* N-phase NbNaO3: r2SCAN theoretical band gap 3.10 eV [experiment: NbNaO3 (Pbcm): band gap 3.4 eV (photoconductivity)]
* beta-Sn3N4 (P63/m): vdW-DF theoretical band gap 0.00 eV [experiment: Sn3N4 (Fd-3m): band gap 1.6 eV (powder, soft X-ray absorption and emission spectroscopy)]
* SnPtS4 (Imma), (110) surface, 5.1 Å film: PBE0@PBE theoretical band gap 1.63 eV
* TaLi2SbO6 (#148), (11-20) face, film 5.2 angstroms in thickness: r2SCAN theoretical band gap 3.34 eV
* InI (Cmcm), (001) surface, 7.0 Å film: HSE06 theoretical band gap 2.34 eV
* beta-AlGaO3, (100) face, film 11.8 angstroms in thickness: HSE06@PBE theoretical band gap 5.07 eV [experiment: AlGaO3 (alloy, R-3c): band gap 6.45 eV (film, XPS energy-loss onset)]
* Al3Ga3As4Sb2 (Cm), (010) surface, 6.3 Å film: PBE theoretical band gap 0.00 eV
* CaPb3I8 (P-3m1), sheet, 1 layer: HSE06@PBE theoretical band gap 3.46 eV
* SnMoS4 (Cm), sheet, 1 layer: LDA theoretical band gap 0.00 eV
* TaAlN2O (#9), (010) face, film 9.2 angstroms in thickness: B3LYP theoretical band gap 2.66 eV
* GeSb2Se4 (#160), 2D sheet, layer count 1: HSE06 theoretical band gap 0.45 eV
* HfIr3CoRh2As4 (Pm): WC theoretical band gap 0.00 eV
* TiO2 (#62), (010) face, film 7.5 angstroms in thickness: HSE06 theoretical band gap 4.90 eV [experiment: bulk TiO2 (phase not stated): band gap 3.03 eV (0 K)]
* SnPbTe2 (#166): PBEsol theoretical band gap 0.24 eV
* c-BP: WC theoretical band gap 1.15 eV [experiment: band gap 2.1 eV (indirect)]
* HfMoS4 (Cm): r²SCAN+D3(BJ) theoretical band gap 0.00 eV
* KF (Fm-3m), (001) surface, 10.8 Å film: PBE+D3(BJ) theoretical band gap 5.15 eV [experiment: bulk KF (NaCl structure, Fm-3m): band gap 11.0 eV (approximate value)]
* Ba2AgSb (Fm-3m): HSE06@PBE theoretical band gap 0.45 eV
* Co8Nb3 (#12), (100) face, film 12.0 angstroms in thickness: PBE theoretical band gap 0.00 eV
* atokite (SnPd3), (111) face, film 11.5 angstroms in thickness: PBEsol theoretical band gap 0.00 eV
* Bi4S3Se3 (Pm), sheet, 2 layers: rVV10 theoretical band gap 0.96 eV
* CsCl-type TlI (#221), (110) face, film 8.9 angstroms in thickness: HSE06@PBE theoretical band gap 2.31 eV [experiment: bulk TlI (Cmcm): band gap 2.87 eV (single crystal, 2 K, polarised reflectance)]
* Sc2O3 (R3m), (11-20) surface, 10.2 Å film: HSE06 theoretical band gap 4.86 eV [experiment: bulk Sc2O3 (Ia-3): band gap 6.0 eV (approximate)]
* Pt4SeS7 (P3m1), sheet, 1 layer: LDA theoretical band gap 1.59 eV